Simulation summary

orthorhombic Ga3PAsSb [Imm2] by DFT-PBEsol => incompressibility 67 GPa
monoclinic Mo4SSe5Te2 [Pm] by PET-OMAD-S+D3(BJ) (machine-learned potential) => volume per atom 19 A^3/atom
CsKH2F4 [I422], +2.4% biaxial strain in the (001) plane by DFT-PBEsol => E_strained − E_unstrained 1.871 meV atom⁻¹, ⟨σ∥⟩ (tension positive) 1.114 GPa
tetragonal SiS2 [I-42d], +0.75% biaxial strain in the (001) plane by PET-OMat-S (machine-learned potential) (remark: without LO-TO splitting) => highest optical phonon frequency at Γ 527 cm⁻¹; vs lab value: unstrained SiS2 (bulk chain structure of edge-sharing tetrahedra, Ibam): highest zone-centre phonon = 630 cm⁻¹ (Raman)
Pb3Si5 [Cm] by DFT-PBEsol => average distance from the Pb site to its 4 nearest neighbors 2.995 angstrom
trigonal GaAlAsSb [P3m1], [1-100]–[0001] shear strain: +5.4% by PW91 (remark: without LO-TO splitting) => highest optical phonon frequency at Γ 341 cm⁻¹
WC-type MoN by DFT-PBE => density of states within about 0.2 eV of the Fermi energy 0.562 states/eV per atom, mean Fermi velocity ⟨vF⟩ 6.111 10⁵ m/s
SrNbSbS6 [P312] by MACE-MPA-0 (machine-learned potential) => lowest optical-branch frequency at the BZ center (negative for an imaginary mode) -52.50 cm⁻¹
tetragonal Li4PH [I41/a] by DFT-PBE => calculated direct gap Eg,dir 1.668 eV
Au3CuSn4 [P2/m], -1.6% biaxial strain in the (010) plane by DFT-r2SCAN => cell parameter a 5.370 angstrom, lattice parameter b 4.403 angstrom, c-axis lattice parameter 7.320 angstrom, ρ_calc 10.84 g cm⁻³, ⟨dNN⟩ 2.720 angstrom, minimum distance from Sn to its nearest neighbors 2.753 angstrom
rhombohedral GaAl4PAs4 [R3m], (0001) in-plane biaxial strain of +2% by DFT-PBE => ε⊥ (normal to the (0001) plane) -0.916 %
hexagonal WSnSe4 [P-6m2] by rev-vdW-DF2 => lowest optical-branch frequency at the BZ center (negative for an imaginary mode) 20.62 cm⁻¹
Fe4GeSi3 [R3], +2% biaxial strain in the (0001) plane by DFT-PBEsol => E_strained − E_unstrained 12.29 meV atom⁻¹, ⟨σ∥⟩ (tension positive) 8.576 GPa
cubic MoC [F-43m] by DFT (LDA) => volume per atom 12 A^3/atom
hexagonal RuPt [P-6m2], at p = 6 GPa by SCAN => density of states within about 0.2 eV of the Fermi energy 1.283 states/eV per atom, mean Fermi velocity ⟨vF⟩ 3.815 10⁵ m/s
RuFe [Pm-3m] by DFT-PBE (remark: doubtful) => spin polarisation near the Fermi level -12.22 %, shear modulus (VRH average) 96.36 GPa, VRH Young's modulus 251.3 GPa, elastic stiffness constant C12 181.4 GPa, Poisson's ratio (Voigt–Reuss–Hill average) 0.304, polycrystalline longitudinal elastic wave velocity vl 5.827 km s⁻¹
3C-SiC [F-43m] by revPBE => incompressibility 211 GPa; vs lab value: bulk modulus = 224 GPa (β (cubic))
orthorhombic CoWP [Pnma], +1% uniaxial deformation along [010] by PET-OMat-S (machine-learned potential) => volume per atom 12 A^3/atom
orthorhombic CrAsO4 [Cmcm] by DFT-PBEsol (remark: not the ground state) => volume per atom 11 A^3/atom
Ga6P3AsSb2 [Pm] by DFT-PBEsol => E_form -0.2 eV atom⁻¹
NbSi3C2Ge2 [P3m1] by MACE-MPA-0 (machine-learned potential) => volume per atom 14 A^3/atom
Cu2ScGaO4 [P-3m1] by DFT-PBEsol => elastic stiffness constant C33 446.1 GPa, elastic stiffness constant C44 23.91 GPa, Poisson's ratio (Voigt–Reuss–Hill average) 0.352, polycrystalline longitudinal elastic wave velocity vl 6.458 km s⁻¹, polycrystalline shear wave velocity 3.086 km s⁻¹, Debye temperature ΘD from the average sound velocity 454.8 K
orthorhombic CoFeNi6 [Cmmm] by SevenNet-0 (machine-learned potential) => shear modulus (VRH average) 63.32 GPa, VRH Young's modulus 170.8 GPa
monoclinic SrGa2As2 [P21/c] by PBE0@PBE => calculated bandgap energy 2.2 eV
orthorhombic NiSi [Pmmn] by DFT-PBEsol => density of states within about 0.2 eV of the Fermi energy 0.277 states/eV per atom, mean Fermi velocity ⟨vF⟩ 5.861 10⁵ m/s
rhombohedral Ga2TeSe [R3m], (0001) in-plane biaxial strain of +1% by DFT (LDA) => lowest optical-branch frequency at the BZ center (negative for an imaginary mode) 50.83 cm⁻¹
trigonal Ba2SrSi6N2O12 [P3], at p = 6 GPa by DFT-r2SCAN => cell parameter a 7.367 angstrom, c-axis lattice parameter 6.143 angstrom, ρ_calc 4.317 g cm⁻³, ⟨dNN⟩ 1.752 angstrom, minimum distance from Si to its nearest neighbors 1.577 angstrom, longest Si–neighbour distance in the first coordination sphere 1.719 angstrom
tetragonal MnFe2Co2Ni7 [P-4m2] by MEAM (force field) => elastic stiffness constant C44 103.8 GPa, Poisson's ratio (Voigt–Reuss–Hill average) 0.303, polycrystalline longitudinal elastic wave velocity vl 5.945 km s⁻¹, polycrystalline shear wave velocity 3.162 km s⁻¹, Debye temperature ΘD from the average sound velocity 469.3 K
rhombohedral ZnSc2TiO6 [R3] by RPBE => E_form -3.0 eV atom⁻¹
InGaAl2Se6 [Cm], +2.4% biaxial strain in the (001) plane by DFT-r2SCAN (remark: doubtful) => harmonic mean of the directional hole effective masses 0.796 m_0
monoclinic AuSbMo2O8 [P2] by DFT-PBEsol => ρ_calc 6.806 g cm⁻³, ⟨dNN⟩ 1.876 angstrom, cell parameter a 5.050 angstrom, lattice parameter b 5.723 angstrom, c-axis lattice parameter 5.390 angstrom, β (conventional cell) 90.16 degrees
ZrS2, sheet, on the lattice of TiS2 by DFT-PBE => ⟨dNN⟩ 2.520 angstrom, thickness between the outermost atoms 3.147 angstrom, average distance from the Zr site to its 6 nearest neighbors 2.520 angstrom